Computed values

We ran HSE06 hybrid DFT on melilite-type Ca2Ge2MgO7 and found that its computed VBM–CBM gap is 5.40 eV.

We ran r2SCAN meta-GGA on LiMg6ScO8 in P4/mmm and found that its computed VBM–CBM gap is 4.69 eV.

When Ca2CeHfP4 in P2/m is calculated with HSE06 hybrid DFT, the computed VBM–CBM gap is 0.44 eV.

We ran HSE06 hybrid DFT on C24H21F2NO3 in P1 and found that its computed VBM–CBM gap is 4.50 eV.

We ran HSE06 hybrid DFT on K3NaOs2O8 in P-3m1 and found that its computed VBM–CBM gap is 2.45 eV.

When Br6LiW in C2/m is calculated with HSE06 hybrid DFT, the computed VBM–CBM gap is 1.34 eV.

We ran HSE06 hybrid DFT on Br4Ce3O4Sc in Amm2 and found that its computed VBM–CBM gap is 3.41 eV.

When Ba2Cu3NdO6 in P4/mmm is calculated with HSE06 hybrid DFT (remark: 4f levels left out), the computed VBM–CBM gap is 2.22 eV.

When titanium tetrafluoride in C2/c is calculated with HSE06 hybrid DFT, the computed VBM–CBM gap is 7.24 eV.

When C12H12CoS in C2 is calculated with HSE06 hybrid DFT, the computed VBM–CBM gap is 2.18 eV.

We ran HSE06 hybrid DFT on Br8KPbPu2 in P2/m and found that its computed VBM–CBM gap is 0.11 eV.

When Br6Cs5Tl in C2/m is calculated with HSE06 hybrid DFT, the computed VBM–CBM gap is 5.22 eV.

When GaLaSc in P4/nmm is calculated with r2SCAN meta-GGA, the computed VBM–CBM gap is 0.00 eV.

We ran HSE06 hybrid DFT on HfSi2Zr in P21/m and found that its computed VBM–CBM gap is 0.00 eV.

When Cl6NaSnY in P-31c is calculated with HSE06 hybrid DFT, the computed VBM–CBM gap is 4.12 eV.

We ran HSE06 hybrid DFT on NaLuRuH6 in F-43m and found that its computed VBM–CBM gap is 4.05 eV.

When Ge2La3Pt in Pnma is calculated with r2SCAN meta-GGA, the computed VBM–CBM gap is 0.00 eV.

When cobalt(II) telluride in P4/nmm is calculated with HSE06 hybrid DFT, the computed VBM–CBM gap is 0.00 eV.

We ran HSE06 hybrid DFT on NBrCl in P-1 and found that its computed VBM–CBM gap is 3.04 eV.

We ran r2SCAN meta-GGA on TiNbGa2 in P4/mmm and found that its computed VBM–CBM gap is 0.00 eV.

We ran r2SCAN+rVV10 on RbAg3TeSe in C2/m and found that its computed VBM–CBM gap is 0.35 eV.

When Ag2CuO4Pt in P2/m is calculated with HSE06 hybrid DFT, the computed VBM–CBM gap is 1.82 eV.

We ran r2SCAN meta-GGA on InMg2Pt in P4/mmm and found that its computed VBM–CBM gap is 0.00 eV.

When Tl5NbS4Cl2 in Amm2 is calculated with HSE06 hybrid DFT, the computed VBM–CBM gap is 2.42 eV.

We ran r2SCAN meta-GGA on RbSn(SO4)2 in P-3 and found that its computed VBM–CBM gap is 0.46 eV.

We ran HSE06 hybrid DFT on Ca2O6ScW in P21/c and found that its computed VBM–CBM gap is 0.99 eV.

We ran HSE06 hybrid DFT on KHgInF6 in P-31c and found that its computed VBM–CBM gap is 4.96 eV.

We ran HSE06 hybrid DFT on MgGeN2 in I-42d and found that its computed VBM–CBM gap is 3.96 eV. As measured, MgGeN2 (Pna21) has a band gap of 4.28 eV (film, optical transmittance).

When Br6KRu in F-43m is calculated with r2SCAN+rVV10, the computed VBM–CBM gap is 0.05 eV.

We ran r2SCAN meta-GGA on BiSc5 in Cmmm and found that its computed VBM–CBM gap is 0.00 eV.

We ran r2SCAN meta-GGA on Al6Ge2Ni in P-62m and found that its computed VBM–CBM gap is 0.00 eV.

When Ba6Si2Sb in Immm is calculated with r2SCAN meta-GGA, the computed VBM–CBM gap is 0.00 eV.